Calculated properties

Q: What does mBEEF give for Ta2Cr3Mn [Cmmm]?
A: The calculated band gap Eg is 0.00 eV.

Q: What does GGA-PBEsol give for C-type Er2Si2O7?
A: The calculated band gap Eg is 0.49 eV.

Q: What does r²SCAN give for a NiY5Se4(001) slab [I4/m] (11.4 Å thick film)?
A: The calculated band gap Eg is 0.00 eV.

Task: estimate the HSE result for a Ba4SbBr5(010) slab [C2/m] (4.9 Å thick film).
Answer: calculated band gap Eg 1.79 eV

Task: estimate the HSEsol result for a 2D sheet of As2SSe2 [R-3m] (2-layer).
Answer: calculated band gap Eg 1.09 eV
Experiment gives bulk As2SSe2 (amorphous) an optical gap of 1.94 eV.

Task: estimate the r²SCAN result for a Sn2Pb5S7(010) slab [P-1] (13.0 Å thick film).
Answer: calculated band gap Eg 1.08 eV

Q: What does HSE give for AlIr2TiY [I-4m2]?
A: The calculated band gap Eg is 0.00 eV.

Q: What does HSE give for an AlPtCa(100) slab [Pnma] (7.1 Å thick film)?
A: The calculated band gap Eg is 0.00 eV.

Task: estimate the HSE result for an AlMoTi2(110) slab [P4/mmm] (11.4 Å thick film).
Answer: calculated band gap Eg 0.00 eV

Task: estimate the r2SCANh result for ZnAgRbS2 [Cmme].
Answer: calculated band gap Eg 2.92 eV
When ZnAgRbS2 (alloy, I4/mmm) is measured, the band gap is 2.05 eV (UV-vis diffuse reflectance).

Q: What does HSE give for a (100)-oriented film of Sn2AuPtSr (roughly 9 angstroms thick, using the ordered phase's crystallographic axes, outermost tin atoms replaced by lead)?
A: The calculated band gap Eg is 0.00 eV.

Q: What does HSE give for the (110) surface of AuCu4 [I4/m] (8.3 Å film)?
A: The calculated band gap Eg is 0.00 eV.

Task: estimate the HSE result for an AlSr2O4(100) slab [I4/mmm] (9.4 Å thick film).
Answer: calculated band gap Eg 0.00 eV

Task: estimate the HISS result for an ordered K0.5Na0.5TlO(010) slab [Cm] (3.5 Å thick film).
Answer: calculated band gap Eg 2.73 eV

Task: estimate the WC result for a Cu5Ni4Co(100) slab [C2/m] (6.2 Å thick film).
Answer: calculated band gap Eg 0.00 eV

Task: estimate the MVS result for Fe2CoPd8 [C2/m].
Answer: calculated band gap Eg 0.00 eV

Q: What does HSE give for a Tl2Pd(101) slab [I4/mcm] (8.7 Å thick film)?
A: The calculated band gap Eg is 0.00 eV.
As measured, bulk Tl2Pd (C16, I4/mcm) has a band gap of 0 eV (a metal, no gap).

Task: estimate the PBEsol+DMFT result for Hf3VTe8 [R-3m].
Answer: calculated band gap Eg 0.00 eV

Task: estimate the HSE result for an InPd4Sc2Y(10-10) slab [R-3m] (5.4 Å thick film).
Answer: calculated band gap Eg 0.00 eV

Task: estimate the r²SCAN result for a Ru2Y3Ge4(010) slab [C2/m] (4.3 Å thick film).
Answer: calculated band gap Eg 0.00 eV

Q: What does HSE give for ZnPtSrBa [R3m]?
A: The calculated band gap Eg is 0.00 eV.

Q: What does HSE give for Si2CSn [Ama2]?
A: The calculated band gap Eg is 0.00 eV.

Q: What does HSE give for an AlMo2(10-11) slab [P-3m1] (8.8 Å thick film)?
A: The calculated band gap Eg is 0.00 eV.

Task: estimate the OFR2 result for ZnGePAs [Cc].
Answer: calculated band gap Eg 0.86 eV